ordered Cs0.5Rb1.5S (space group No. 26) by an optimally tuned hybrid with spin-orbit coupling → computed E_g 4.31 eV
CaCuO2 (space group No. 63) by DFT-r2SCAN → magnetic moment 0.00 μ_B/atom
MgS (space group No. 136) by DFT-r2SCAN → mass density 1.98 g/cm3, E_hull (compound itself excluded from the hull) 51 meV atom⁻¹, cohesion energy 3.96 eV/atom [observed: MgS (Fm-3m): cohesive energy 4.04 eV per atom (with the zero-point energy taken out); MgS (cubic, Fm-3m): density 2.68 g/cm³ (theoretical density)]
K3NaSe (space group No. 221) by DFT-PBE → ΔH_f -0.58 eV/atom
CoGeAs (space group No. 14) by DFT-r2SCAN → volume per atom 15.1 Å^3/atom
CaMn2P2 (space group No. 164) by r2SCAN+rVV10 → volume per atom 19.3 Å^3/atom
CuBe2AlSe4 (space group No. 82) by DFT-r2SCAN → ΔH_f -0.83 eV/atom
Ca3As2 (space group P-4m2) by r2SCAN+rVV10 → mass density 3.23 g/cm3, E_hull (compound itself excluded from the hull) 82 meV atom⁻¹, cohesion energy 3.85 eV/atom [observed: Ca3As2 (phase not stated): density 3.031 g/cm³ (298 K)]
HgZnF4 (space group Cmmm) by DFT-HSE06 → computed E_g 3.40 eV
Ba2NiTeO6 (space group Fm-3m) by DFT-r2SCAN → ΔH_f -2.10 eV/atom
Lu2CdSnO6 (space group No. 6) by r2SCANh → magnetic moment 0.00 μ_B/atom
Cs2AgVS4 (space group No. 70) by r2SCAN+rVV10 → mass density 3.79 g/cm3, E_hull (compound itself excluded from the hull) -40 meV atom⁻¹, cohesion energy 3.91 eV/atom